Computed values

Q: What does r2SCAN + spin-orbit coupling give for Rb₂PbO₂ (P1̄)?
A: The r2SCAN+SOC band gap is 2.16 eV.

Q: What does r2SCAN + spin-orbit coupling give for K4In2Si8O21 (P21/c)?
A: The r2SCAN+SOC band gap is 4.60 eV.

Q: What does r2SCAN + spin-orbit coupling give for C₁₃H₁₉NO₄ (P2₁)?
A: The r2SCAN+SOC band gap is 3.80 eV.

Task: estimate the r2SCAN + spin-orbit coupling result for H₆Si₂O (P2₁2₁2₁).
Answer: r2SCAN+SOC band gap 5.75 eV

Q: What does r2SCAN + spin-orbit coupling give for rock-salt AgBr (Fm-3m)?
A: The r2SCAN+SOC band gap is 1.21 eV.
Experimentally, it has a band gap of 2.5 eV (powder, UV-vis diffuse reflectance).

Task: estimate the r2SCAN + spin-orbit coupling result for C₈H₃₂N₄O₁₆P₄ (P1̄).
Answer: r2SCAN+SOC band gap 6.29 eV

Task: estimate the r2SCAN + spin-orbit coupling result for K₂Pt(NO₂)₃Cl₃ (P2₁/m).
Answer: r2SCAN+SOC band gap 3.07 eV

Q: What does r2SCAN + spin-orbit coupling give for K₃Al₂(AsO₄)₃ (Pna2₁)?
A: The r2SCAN+SOC band gap is 4.21 eV.

Q: What does r2SCAN + spin-orbit coupling give for C₁₅H₁₆N₂O₃ (P1̄)?
A: The r2SCAN+SOC band gap is 3.38 eV.

Q: What does r2SCAN + spin-orbit coupling give for CsAg2SbSe4 (I222)?
A: The r2SCAN+SOC band gap is 0.74 eV.

Task: estimate the r2SCAN + spin-orbit coupling result for Na4Br3Cl (Pm-3m).
Answer: r2SCAN+SOC band gap 5.12 eV

Task: estimate the r2SCAN + spin-orbit coupling result for BiSeI (Pnma).
Answer: r2SCAN+SOC band gap 1.11 eV
As measured, it has an optical gap of 1.29 eV (roughly, at an unstated temperature, by diffuse reflectance, on a single crystal).

Task: estimate the r2SCAN + spin-orbit coupling result for Na2Pb2USe6 (C2/m).
Answer: r2SCAN+SOC band gap 0.56 eV

Task: estimate the r2SCAN + spin-orbit coupling result for Ca₅Po₄Se (Immm).
Answer: r2SCAN+SOC band gap 1.01 eV

Q: What does r2SCAN + spin-orbit coupling give for K₂HgCl₂F₂ (Pbam)?
A: The r2SCAN+SOC band gap is 3.02 eV.

Q: What does r2SCAN + spin-orbit coupling give for Cs₂Ag₂TiS₄ (P4₂/mcm)?
A: The r2SCAN+SOC band gap is 1.77 eV.
Experimentally, it has a band gap of 2.44 eV (optical absorption).

Q: What does r2SCAN + spin-orbit coupling give for K₂AgCdBr₅ (Cmc2₁)?
A: The r2SCAN+SOC band gap is 2.63 eV.

Task: estimate the r2SCAN + spin-orbit coupling result for chalcopyrite ZnSiAs2 (I-42d).
Answer: r2SCAN+SOC band gap 1.37 eV
Experiment gives it a band gap of 1.7 eV.

Q: What does r2SCAN + spin-orbit coupling give for LaY(PO₄)₂ (P3̄m1)?
A: The r2SCAN+SOC band gap is 4.65 eV.

Q: What does r2SCAN + spin-orbit coupling give for YInSe2 (R-3m)?
A: The r2SCAN+SOC band gap is 0.88 eV.

Task: estimate the r2SCAN + spin-orbit coupling result for Cs₂HPO₃ (Pnma).
Answer: r2SCAN+SOC band gap 5.53 eV

Q: What does r2SCAN + spin-orbit coupling give for Rb₂Sr(SeO₄)₂ (R3̄m)?
A: The r2SCAN+SOC band gap is 4.79 eV.

Task: estimate the r2SCAN + spin-orbit coupling result for KSrNbSe₄ (P2₁/m).
Answer: r2SCAN+SOC band gap 1.85 eV

Task: estimate the r2SCAN + spin-orbit coupling result for AgHgSbSe₂ (P2₁/m).
Answer: r2SCAN+SOC band gap 0.22 eV

Task: estimate the r2SCAN + spin-orbit coupling result for Nb₄Rh₅As₅ (I4̄).
Answer: r2SCAN+SOC band gap 0.98 eV

Q: What does r2SCAN + spin-orbit coupling give for Cs₂PdSeS (Imm2)?
A: The r2SCAN+SOC band gap is 1.16 eV.

Task: estimate the r2SCAN + spin-orbit coupling result for Rb₂SeF₆ (P3̄m1).
Answer: r2SCAN+SOC band gap 4.39 eV

Q: What does r2SCAN + spin-orbit coupling give for BaHfS₃ (R3̄c)?
A: The r2SCAN+SOC band gap is 1.42 eV.

Q: What does r2SCAN + spin-orbit coupling give for Sr2MgP2 (Ibam)?
A: The r2SCAN+SOC band gap is 1.60 eV.

Q: What does r2SCAN + spin-orbit coupling give for Al₃BC₃ (P6₃cm)?
A: The r2SCAN+SOC band gap is 2.09 eV.

Task: estimate the r2SCAN + spin-orbit coupling result for KP₄N₇ (Pmn2₁).
Answer: r2SCAN+SOC band gap 4.75 eV

Q: What does r2SCAN + spin-orbit coupling give for KTP-type AgTiO(PO₄)?
A: The r2SCAN+SOC band gap is 2.74 eV.